Simulation summary

BaPdSc2O6 (P2_1/c, monoclinic) was studied in r²SCAN, where its average volume per atom equals 13.7 Å³/atom.
Within r2SCAN+rVV10, Y4TiSb5 (R-3m, rhombohedral) is found to have an average volume per atom of 27.8 Å³/atom.
Within r²SCAN, Nb2CrC3 (I4/mmm) is found to have an average volume per atom of 10.7 Å³/atom.
Ru2Pd3Sb5 (P2_1/m, monoclinic) was studied in r2SCAN+rVV10, where its E_form equals -0.33 eV/atom.
Within r²SCAN, BaZrWN4 (P212121) is found to have a computed energy gap of 2.22 eV.
Pt2Te3 (P-3m1) was studied in r2SCAN+rVV10, where its average volume per atom equals 28.3 Å³/atom. Experiment gives Pt2Te3 (R-3m) a volume of 23.54 Å³/atom (diffraction).
Within r²SCAN, Ni3C2 (P-3m1, trigonal) is found to have a net magnetization of 0.00 Bohr magnetons per atom.
Within r2SCAN+rVV10, Fr4SrCdPo4 (I222, orthorhombic) is found to have a K0 of 14 GPa.
Ba4Mn6BiSbAs6 (Immm, orthorhombic) was studied in r²SCAN, where its computed energy gap equals 0.00 eV.
Within r2SCAN+U, LiAl2Mo3O8 (R-3m, rhombohedral) is found to have a calculated density of 5.26 g/cc.
AgCuFeCrO4 (Pmm2, orthorhombic) was studied in r2SCAN+U, where its calculated density equals 6.09 g/cc and its decomposition energy ΔEd (compound minus competing phases) equals 30 meV/atom.
Within r²SCAN, a (11-20) slab of 8H-SiC (P6_3mc, hexagonal) is found to have an ionization energy of 5.56 eV. Experiment gives SiC (phase not stated) an ionisation energy of 6.46 eV (p-type; sum of electron affinity and band gap).
Nb5Ge4 (Pnma, orthorhombic) was studied in PBEsol+DMFT at 600 K with a fixed double counting, paramagnetic, where its PM-state E_gap (DMFT) equals 0.0 eV, its DFT+DMFT mass enhancement factor equals 1.11, its Sommerfeld parameter γ per f.u. in dynamical mean-field theory (DMFT) equals 15.0 mJ/(mol K²), its largest DMFT instantaneous on-site magnetic moment (z component) equals 1.75 μB and its largest screened local moment along one axis from paramagnetic DMFT equals 0.11 μB.
Within HSE06, Ba3Sr6La6Al6Re4O35 (C2/m, monoclinic) is found to have a computed energy gap of 2.46 eV.
CoBr2 (Ibam, orthorhombic) was studied in r2SCAN+U, where its net magnetization equals 0.00 Bohr magnetons per atom.
AlSi6 (Pmma) was studied in r²SCAN, where its average volume per atom equals 19.9 Å³/atom.